First-principles data

We ran r²SCAN on tetragonal ZnAu<sub>3</sub>Ca<sub>2</sub>Si<sub>4</sub> [P-4m2] and found that its L* (CIELAB colour) is 73, its colour parameter a* is 2, its color parameter b* is -3 and its chroma (C*<sub>ab</sub>) is 4.
We ran r²SCAN on orthorhombic Mn<sub>3</sub>Y<sub>2</sub>Ge<sub>4</sub> [Cmce] and found that its V<sub>zz</sub>(Y) is -0.82 ×10²¹ V/m² and its Y quadrupolar asymmetry parameter η<sub>Q</sub> is 0.69.
We ran r2SCAN+rVV10 on rhombohedral GaGePo [R-3m] and found that its electronic density of states N(E<sub>F</sub>) with SO coupling is 0.006 per eV per atom.
We ran r2SCAN+rVV10 on rhombohedral ordered FrBr<sub>0.375</sub>Cl<sub>0.625</sub> [R-3m] and found that its ΔE<sub>hull</sub> is 53 meV atom⁻¹, its mass density is 4.94 g/cm^3 and its SOC-corrected formation energy is -2.111 eV per atom.
When triclinic FeMg<sub>10</sub>O<sub>11</sub> [P-1] is calculated with r2SCAN+U, the mean atomic volume is 9.4 A^3/atom.
When GeSbS [C2/m] is calculated with r2SCAN+rVV10, the mean atoms-in-molecules (AIM) basin volume for Ge is 17.8 Å^3, the mean atoms-in-molecules (AIM) basin volume for Sb is 32.0 Å^3 and the mean atoms-in-molecules (AIM) basin volume for S is 28.0 Å^3.
When orthorhombic GaZn<sub>2</sub>Sc<sub>2</sub> [Cmmm] is calculated with r²SCAN, the density of states at the Fermi level is 0.70 per eV per atom.
We ran HSE06 on AuIn3O6 [P-1] and found that its computed band gap E<sub>g</sub> is 2.58 eV.
When triclinic BaCuC<sub>2</sub>O<sub>6</sub> [P-1] is calculated with r2SCAN+U, the mean atoms-in-molecules (AIM) basin volume for Ba is 24.2 Å^3, the mean atoms-in-molecules (AIM) basin volume for Cu is 10.6 Å^3, the mean atoms-in-molecules (AIM) basin volume for C is 3.3 Å^3 and the mean atoms-in-molecules (AIM) basin volume for O is 14.6 Å^3.
When UO(P2O7) [C2/m] is calculated with r2SCAN+rVV10, the valence-band effective DOS at room temperature is 1.8e+21 cm^-3 and the E(VB) − E(VB−1) is 0.10 eV.
We ran r²SCAN on tetragonal LaPO<sub>4</sub> [I4<sub>1</sub>/a] and found that its mean atomic volume is 12.4 A^3/atom. Experimentally, LaPO4 (P21/c) has a volume of 12.79 Å³/atom (diffraction).
When cubic RhYb [Pm-3m] is calculated with r²SCAN, the mean atoms-in-molecules (AIM) basin volume for Yb is 14.5 Å^3 and the mean atoms-in-molecules (AIM) basin volume for Rh is 23.4 Å^3.
We ran r2SCAN+rVV10 on triclinic C<sub>12</sub>H<sub>10</sub>CdN<sub>6</sub>O<sub>3</sub> [P-1] and found that its shortest O–H bond length is 0.99 Å, its shortest C–H bond length is 1.08 Å, its shortest C–O bond length is 1.26 Å, its nearest-neighbour spacing d(N–N) is 1.32 Å, its shortest C–N bond length is 1.33 Å and its shortest Cd–N bond length is 2.30 Å.
When Ta2WTe4Se2 [P3m1] is calculated with r2SCAN+rVV10, the volume magnetization μ<sub>0M</sub> is 0.001 T and the spin polarisation P(E<sub>F</sub>) is 4 %.
We ran r²SCAN on orthorhombic VGe<sub>2</sub> [Fddd] and found that its density of states at the Fermi level is 0.44 per eV per atom.
We ran r²SCAN on orthorhombic Sn<sub>2</sub>AuFr [Cmcm] and found that its imaginary part of the interband dielectric function at 3 eV is 14 and its imaginary part of the interband dielectric function at 5 eV is 4.0.
When orthorhombic Se [C222<sub>1</sub>] is calculated with r2SCAN+rVV10, the hole effective mass along the c axis is 0.76 m_e, the hole effective mass along [100] is 0.93 m_e and the m*<sub>h</sub>,b is 1.2 m_e. When Se (trigonal, P3121) is measured, the hole mass is 1.4 m_e (density-of-states).
When rhombohedral Mg<sub>9</sub>CaBa<sub>2</sub> [R-3m] is calculated with r²SCAN, the mean atomic volume is 30.3 A^3/atom.
We ran r²SCAN on tetragonal Al<sub>4</sub>Ga<sub>2</sub>PdCa [P4/mmm] and found that its Fermi-level DOS projected onto Ca 3d orbitals (per eV per Ca atom) is 0.25, its Fermi-level DOS projected onto Pd 4d orbitals (per eV per Pd atom) is 0.067, its Fermi-level DOS projected onto Ga 4s orbitals (per eV per Ga atom) is 0.023, its Fermi-level DOS projected onto Ga 4p orbitals (per eV per Ga atom) is 0.27 and its Fermi-level DOS projected onto Al 3p orbitals (per eV per Al atom) is 0.26.
When orthorhombic Ag<sub>2</sub>Mg<sub>3</sub>Sc<sub>3</sub> [Pmmm] is calculated with r²SCAN, the mean atoms-in-molecules (AIM) basin volume for Sc is 14.5 Å^3, the mean atoms-in-molecules (AIM) basin volume for Mg is 13.2 Å^3 and the mean atoms-in-molecules (AIM) basin volume for Ag is 37.8 Å^3.
We ran HSE06 on orthorhombic MgVO<sub>5</sub>As [P2<sub>1</sub>2<sub>1</sub>2<sub>1</sub>] and found that its computed band gap E<sub>g</sub> is 3.11 eV.
When orthorhombic Sn<sub>5</sub>Ir<sub>3</sub>Y<sub>2</sub> [Cmc2<sub>1</sub>] is calculated with r²SCAN, the electron occupation of the 4d subshell per yttrium atom is 2.2, the mean energy of the filled yttrium 4d states measured from the Fermi level is -2.60 eV, the electron occupation of the 5d subshell per iridium atom is 8.2, the mean energy of the filled iridium 5d states measured from the Fermi level is -2.65 eV, the electron occupation of the 5s subshell per tin atom is 1.4 and the mean energy of the filled tin 5s states measured from the Fermi level is -7.82 eV.
We ran r²SCAN on Ni5SiSb [P4/mmm] and found that its ΔH<sub>f</sub> is -0.26 eV per atom.
When orthorhombic C<sub>12</sub>H<sub>8</sub>INO<sub>2</sub> [Fdd2] is calculated with r2SCAN+rVV10, the B/G is 3.07, the longitudinal acoustic velocity is 3.28 km/s, the transverse sound velocity is 1.56 km/s, the Debye sound velocity v<sub>D</sub> is 1.76 km/s, the θ<sub>Debye</sub> is 236 K and the κ<sub>min</sub> is 0.73 W/(m K).
When monoclinic VNb<sub>3</sub>Mn<sub>2</sub>O<sub>12</sub> [Pc] is calculated with HSE06, the maximum absolute local magnetic moment on Mn (atomic-sphere integration) is 4.21 μB and the maximum absolute local magnetic moment on V (atomic-sphere integration) is 0.16 μB.
We ran r²SCAN on Pd5Au2Zn [I4/mmm] and found that its electronic density of states N(E<sub>F</sub>) with SO coupling is 0.64 per eV per atom.
When tetragonal RuMn<sub>4</sub>Ti<sub>5</sub> [P4/mmm] is calculated with r²SCAN, the shortest Ti–Mn bond length is 2.60 Å and the shortest Ti–Ru bond length is 2.64 Å.
When orthorhombic Sc<sub>2</sub>Se [Cmcm] is calculated with r²SCAN, the mean atomic volume is 22.5 A^3/atom.
We ran r²SCAN on orthorhombic Al<sub>5</sub>Ag<sub>4</sub>La<sub>2</sub> [Immm] and found that its V<sub>zz</sub>(La) is 5.05 ×10²¹ V/m², its La quadrupolar asymmetry parameter η<sub>Q</sub> is 0.15, its absolute value of eQV_zz/h at the lanthanum nucleus is 25.2 MHz, its highest La NQR frequency is 5.38 MHz, its V<sub>zz</sub>(Ag) is -6.44 ×10²¹ V/m² and its Ag quadrupolar asymmetry parameter η<sub>Q</sub> is 0.25.
When SmTl [P4/mmm] is calculated with r²SCAN (remark: 4f levels left out), the computed band gap E<sub>g</sub> is 0.00 eV.
When Sr2Cu2TeSF2 [P4mm] is calculated with r²SCAN, the shortest Cu–S bond length is 2.41 Å, the shortest Sr–F bond length is 2.47 Å and the shortest Cu–Te bond length is 2.67 Å.
When rhombohedral Ga<sub>4</sub>IrRh<sub>2</sub>La [R-3m] is calculated with r²SCAN, the electronic density of states N(E<sub>F</sub>) with SO coupling is 0.29 per eV per atom.